Relaxed structures from a DFT study of interstitial Ar in GeO2 (P42/mnm)

They can include metastable forms and reference structures, such as a clean host or a free molecule. Learned potentials proposed many of the starting structures, and made any amorphous part.

A periodic cell (ArGe32O64), relaxed in DD-RSH-CAM:
97
Lattice="0 8.8233 -5.7402 8.8233 0 -5.7402 -8.8233 0 -5.7402" pbc="T T T"
O 0.413 7.734 -15.733
Ge -0.089 8.771 -14.352
O -1.492 7.483 -14.308
O 0.862 3.7 -12.961
O -0.879 5.311 -12.931
Ge -2.249 6.608 -12.897
Ge 2.218 6.636 -12.946
O -3.543 7.996 -12.893
O 0.842 7.97 -12.935
O 5.234 7.963 -12.929
O 1.108 1.799 -11.537
O -1.355 3.096 -11.48
O 3.08 3.113 -11.478
Ge 4.413 4.422 -11.479
Ge -0.029 4.477 -11.51
O -3.062 5.731 -11.481
O 5.723 5.747 -11.479
O 1.35 5.806 -11.494
O -5.532 7.029 -11.535
O 7.308 7.447 -11.505
O -1.36 7.478 -11.481
O 3.056 7.482 -11.495
Ge 8.599 8.704 -11.462
Ge 0.01 8.815 -11.478
Ge 2.078 2.433 -10.067
Ge -6.502 6.397 -10.067
O -0.909 0.878 -10.049
Ge -2.218 2.211 -10.049
O -3.542 3.521 -10.048
O 5.298 3.559 -10.048
O 0.825 3.724 -10.023
O -5.243 5.105 -10.023
O -0.875 5.306 -10.049
O 3.55 5.261 -10.048
Ge -2.199 6.615 -10.048
Ge 2.213 6.631 -10.05
Ge 6.552 6.593 -10.019
O -3.505 7.945 -10.05
O 0.861 7.973 -10.033
O 5.223 7.972 -10.033
O 1.344 1.386 -8.67
O -5.762 7.441 -8.67
Ge -4.431 0.016 -8.581
O -3.051 1.367 -8.596
O -5.758 3.032 -8.598
O -1.344 3.086 -8.625
O 3.031 3.078 -8.636
O 7.513 3.084 -8.597
Ge -4.385 4.35 -8.588
Ge 4.42 4.372 -8.631
Ge -0.032 4.478 -8.587
Ge 8.81 4.455 -8.631
O -7.449 5.748 -8.634
O -3.072 5.74 -8.624
O 5.717 5.743 -8.597
O 1.342 5.795 -8.598
O -1.364 7.459 -8.595
O 3.059 7.463 -8.593
Ge 0.014 8.81 -8.582
O -0.826 0.863 -7.19
O 3.566 0.857 -7.195
Ge -2.143 2.237 -7.2
Ge 2.189 2.191 -7.207
Ge 6.657 2.219 -7.156
Ge -6.673 2.296 -7.176
O -3.536 3.549 -7.163
O 5.285 3.515 -7.19
O 0.838 3.57 -7.193
O 3.545 5.128 -7.221
O -5.255 5.256 -7.192
O -0.882 5.277 -7.163
Ge 2.255 6.531 -7.175
Ge -2.272 6.59 -7.2
O -5.234 0.86 -7.118
O 0.82 7.967 -7.117
O 1.352 1.344 -5.755
O -2.897 1.379 -5.766
O 3.056 3.021 -5.755
Ge 4.435 4.351 -5.769
Ge 4.398 0.011 -5.738
Ge -4.188 0.123 -5.72
O 5.767 1.348 -5.74
O -1.316 3.08 -5.739
Ge -0.006 4.403 -5.739
O 1.324 5.71 -5.739
Ar -6.616 0.008 -5.024
O -0.816 0.854 -4.293
O 3.546 0.853 -4.293
O -4.816 1.092 -4.251
Ge -2.145 2.233 -4.279
Ge 2.194 2.196 -4.31
O 0.857 3.564 -4.307
O -0.89 5.267 -4.308
Ge -4.324 0.053 -2.872
O 1.348 1.363 -2.853
O -2.92 1.342 -2.826
O -0.873 0.83 -1.413

A periodic cell (ArGe32O64, charge +2), relaxed in r2SCAN with forces of up to 0.73 eV/Å left:
97
Lattice="0 8.8233 -5.7402 8.8233 0 -5.7402 -8.8233 0 -5.7402" pbc="T T T"
O 0.771 7.886 -15.788
Ge 0.03 4.406 -14.293
O -1.364 7.467 -14.33
O 3.056 7.488 -14.335
Ge 0 8.795 -14.333
Ge 4.426 8.816 -14.319
O -0.863 5.28 -12.879
Ge -2.193 6.64 -12.877
Ge 2.213 6.609 -12.889
O 5.271 7.913 -12.902
O -3.576 7.981 -12.891
O 0.861 7.951 -12.909
O 1.022 3.789 -12.79
O -1.237 3.003 -11.463
Ge -4.389 4.415 -11.459
O -3.054 5.769 -11.463
O 7.325 7.287 -11.451
O -1.364 7.487 -11.458
O 3.087 7.46 -11.456
O -5.809 7.555 -11.456
Ge 8.505 8.529 -11.469
Ge -0.005 8.794 -11.469
Ge 4.445 8.786 -11.462
Ge 4.464 4.431 -11.419
Ge 0.005 4.476 -11.426
O 5.737 5.704 -11.441
O 1.377 5.779 -11.426
O 3.129 3.094 -11.341
O -0.865 0.801 -10.053
O -3.49 3.571 -10.054
Ge -2.222 6.612 -10.052
O 0.781 7.835 -10.063
Ge -2.187 2.202 -10.031
O 0.917 3.543 -9.999
O 5.292 3.545 -9.978
O -5.235 5.301 -10.046
O -0.858 5.252 -9.996
O 3.574 5.257 -9.979
Ge 6.572 6.537 -9.966
Ge -6.61 6.608 -10.024
Ge 2.227 6.614 -10.006
O 5.271 7.924 -10.007
O -3.569 7.966 -10.027
Ge 2.391 2.41 -9.784
O -5.657 3.1 -8.778
Ge -4.408 0.013 -8.595
O -3.048 1.345 -8.596
O 5.77 1.343 -8.574
O 1.398 1.363 -8.594
O -1.318 3.039 -8.593
O 7.528 3.037 -8.552
Ge -4.351 4.44 -8.635
Ge 0.012 4.397 -8.557
O -3.072 5.734 -8.624
O 1.367 5.733 -8.569
O -7.456 5.755 -8.597
O -1.406 7.391 -8.584
O 3.042 7.506 -8.568
Ge -0.088 8.655 -8.625
Ge 4.48 4.449 -8.535
O 5.769 5.758 -8.536
O 3.154 3.139 -8.398
O -0.84 0.848 -7.167
O -5.26 0.968 -7.163
Ge -2.188 2.191 -7.156
Ge -6.284 2.615 -7.222
O -3.588 3.516 -7.159
O -5.286 5.197 -7.16
Ge -2.279 6.504 -7.178
O 3.577 0.843 -7.142
Ge 2.203 2.161 -7.105
Ge 6.64 2.192 -7.143
O 0.866 3.524 -7.13
O 5.335 3.572 -7.119
O -0.875 5.231 -7.137
O 3.598 5.315 -7.122
Ge 2.214 6.6 -7.141
O 0.776 7.889 -7.129
Ge -4.39 0.031 -5.718
O 1.347 1.291 -5.741
O 5.793 1.324 -5.717
O -3.052 1.355 -5.712
O -1.34 3.045 -5.706
O 3.083 3.064 -5.736
Ge 0.012 4.379 -5.691
O 1.361 5.732 -5.707
Ar -7.395 1.126 -5.645
Ge 2.238 2.168 -4.379
O -0.871 0.814 -4.277
O -5.237 0.935 -4.253
O 3.614 0.866 -4.318
Ge -2.18 2.192 -4.26
O 0.877 3.494 -4.255
O -0.857 5.229 -4.254
O 1.476 0.932 -3.144
O 1.062 1.889 -2.203
O -0.945 0.708 -1.413
